First-principles data

According to DFT (LDA), RuSi2 (Fm-3m, no. 225) (remark: without LO-TO splitting) has a highest optical phonon frequency at Γ of 268 cm⁻¹.
According to rev-vdW-DF2, ZnSnO2 (P4mm, no. 99) (remark: without LO-TO splitting) has a highest optical phonon frequency at Γ of 520 cm⁻¹.
At the DFT-PBE level, wurtzite cuprous hydride (+1% biaxial strain in the (10-10) plane) (remark: without LO-TO splitting) shows a highest optical phonon frequency at Γ of 1152 cm⁻¹.
At the PET-OMAD-S (machine-learned potential) level, GaAl2Sb3 (P3m1, no. 156) (+2.4% uniaxial strain along [0001], other dimensions held) (remark: without LO-TO splitting) shows a highest optical phonon frequency at Γ of 307 cm⁻¹.
According to DFT-PBE, Mg2AsBr (R3m) (at 4 GPa) (remark: without LO-TO splitting) has a highest optical phonon frequency at Γ of 355 cm⁻¹.
According to Stillinger-Weber (force field), CdZnSSe (P3m1, no. 156) (-1.6% uniaxial strain along [0001]) (remark: without LO-TO splitting) has a highest optical phonon frequency at Γ of 426 cm⁻¹.
Measurements on AgCl (Fm-3m) find a highest zone-centre phonon of 105 cm⁻¹ (290 K, far-infrared reflection). At the DFT-PBEsol level, AgCl (silver monochloride) (P6_3mc, no. 186) (remark: without LO-TO splitting) shows a highest optical phonon frequency at Γ of 212 cm⁻¹.
At the PBE+D3(BJ) level, HfZrSSe3 (P3m1, no. 156) (-1.5% biaxial strain in the (0001) plane) (remark: without LO-TO splitting) shows a highest optical phonon frequency at Γ of 324 cm⁻¹.
At the BLYP level, HfGeO4 (hafnium germanate) (Cmmm, no. 65) (+5.4% shear strain between [001] and [100]) (remark: without LO-TO splitting) shows a highest optical phonon frequency at Γ of 759 cm⁻¹.
At the DFT-PBEsol level, ordered Ga0.75Al0.25N (R-3m, no. 166) (remark: without LO-TO splitting) shows a highest optical phonon frequency at Γ of 709 cm⁻¹.
In experiments on SnO2 (P42/mnm), the highest zone-centre phonon is 779.5 cm⁻¹ (rutile, powder, 80 K, Raman spectroscopy). At the PET-MAD-S 1.6 (machine-learned potential) level, rutile SnO2 (P42/mnm) (remark: without LO-TO splitting) shows a highest optical phonon frequency at Γ of 760 cm⁻¹.
At the DFT (LDA) level, CuGeO2 (P4/nmm) (remark: without LO-TO splitting) shows a highest optical phonon frequency at Γ of 660 cm⁻¹.